Simulation summary

Crystal & Symmetry & System & observed & Theory & Remark & Result \\
\hline
W$_{3}$CP$_{2}$ & No. 155 & - & - & BLYP & - & formation enthalpy -0.05 eV per atom \\
BiSbSeTe$_{2}$ & No. 160 & +1.2% biaxial strain in the (0001) plane & - & PBE+D3(BJ) & - & atomic volume 31.0 Å³ per atom \\
InGa$_{3}$N$_{3}$As & No. 156 & +2.4% uniaxial strain along [0001] & - & LDA & - & near-Fermi-level density of states (DOS, window half-width ≈ 0.2 eV) 0.117 states/eV per atom; strain energy per atom 4.666 meV atom⁻¹; tension-positive uniaxial stress 4.648 GPa \\
ordered TaW$_{0.5}$Mo$_{0.5}$S$_{4}$ & No. 8 & - & - & optB88-vdW & - & near-Fermi-level density of states (DOS, window half-width ≈ 0.4 eV) 0.407 states/eV per atom \\
Ge$_{2}$Sb$_{2}$S$_{5}$ & No. 8 & +2% biaxial strain in the (001) plane & - & MACE-MPA-0 (machine-learned potential) & - & strain energy per atom -1.747 meV atom⁻¹; mean in-plane stress σ$_{∥}$ (positive = tensile) 0.454 GPa \\
NaCsGeH$_{6}$ & No. 216 & - & - & GGA-PBEsol & - & conduction-band effective mass 0.39 m₀ \\
ordered Sn$_{0.5}$Ge$_{0.25}$Si$_{0.25}$O$_{2}$ & No. 5 & -1.5% biaxial strain in the (001) plane, other dimensions held & - & GGA-PBEsol & - & average nearest-neighbor distance 1.742 angstrom; smallest first-neighbour distance of silicon 1.639 angstrom; longest Si–neighbour distance in the first coordination sphere 1.641 angstrom \\
GaAl2As3 & I-4m2 & - & - & GGA-PBEsol & - & bulk modulus B 71 GPa \\
body-centered cubic tin & - & - & - & r²SCAN & - & near-Fermi-level density of states (DOS, window half-width ≈ 0.4 eV) 0.559 states/eV per atom \\
β-Si3N4 & P63/m & -2.4% biaxial strain in the (0001) plane & unstrained Si3N4 (beta, P63/m): highest zone-centre phonon 1045 cm⁻¹ (ceramic, 300 K, micro-Raman) & GGA-PBEsol & without LO-TO splitting & highest-frequency Γ mode without LO–TO splitting 1077 1/cm \\
ordered Cd$_{0.5}$Mg$_{0.5}$SnO$_{3}$ & No. 146 & - & - & GGA-PBE & without LO-TO splitting & highest-frequency Γ mode without LO–TO splitting 588 1/cm \\
L10 NiPt & P4/mmm & spins ferromagnetic & Ni0.5Pt0.5 (alloy, Fm-3m): saturation moment per atom 0.22 μB (average moment per atom) & GGA-PBEsol & - & magnetic moment 0.50 μB/atom \\
ordered In$_{0.75}$Ga$_{0.25}$Te$_{0.25}$Se$_{0.75}$ & No. 8 & -1% uniaxial strain along [001] & - & PBE+D3(BJ) & - & directional harmonic mean hole mass ⟨1/m$_{h}$*⟩⁻¹ 0.131 m₀; strain energy per atom 0.588 meV atom⁻¹; tension-positive uniaxial stress -0.551 GPa \\
tetragonal zircon BVO & - & -2.4% biaxial strain in the (001) plane & unstrained BiVO4 (I41/amd): volume 14.63 Å³/atom (diffraction) & MACE-MPA-0 (machine-learned potential) & - & atomic volume 14.4 Å³ per atom \\
ordered ZnS$_{0.5}$Se$_{0.5}$ & No. 156 & +3% biaxial strain in the (0001) plane, other dimensions held & - & Stillinger-Weber (force field) & - & strain energy per atom 20.73 meV atom⁻¹; mean in-plane stress σ$_{∥}$ (positive = tensile) 4.922 GPa \\
CdHgSSe & R3m & +1.6% uniaxial strain along [0001] & - & HSEsol & - & theoretical smallest direct gap 0.639 eV \\
ordered ScGa$_{0.5}$Al$_{0.5}$O$_{3}$ & No. 187 & -2.25% uniaxial strain along [1-100], other dimensions held & - & SevenNet-l3i5 (machine-learned potential) & - & strain energy per atom 5.134 meV atom⁻¹; tension-positive uniaxial stress -6.786 GPa \\
ZnSe2 & P63/mmc & - & - & revPBE+D3(BJ) & - & relative energy (pyrite phase = 0) 313.2 meV atom⁻¹ \\
Hg2SSe & P3m1 & - & - & GGA-PBEsol & - & lowest optical-branch frequency at the BZ center (negative for an imaginary mode) 21.11 1/cm \\
ordered Sc$_{0.5}$Al$_{0.5}$N & No. 115 & - & - & GGA-PBEsol & - & atomic volume 12.3 Å³ per atom \\
Pb$_{3}$ZrSn$_{2}$O$_{9}$ & No. 25 & +1% biaxial strain in the (001) plane & - & GGA-PBEsol & doubtful & directional harmonic mean hole mass ⟨1/m$_{h}$*⟩⁻¹ 1.702 m₀ \\
ReSeTe & - & 2D slab & - & r²SCAN & - & workfunction 4.23 eV \\
Cu$_{2}$ZrP$_{2}$ & No. 164 & +0.8% biaxial strain in the (0001) plane & - & GGA-PBEsol & - & atomic volume 15.2 Å³ per atom \\
rock-salt strontium sulfide & - & +1% uniaxial strain along [001] & unstrained SrS (Fm-3m): volume 27.14 Å³/atom (diffraction) & GGA-PBEsol & - & atomic volume 26.8 Å³ per atom \\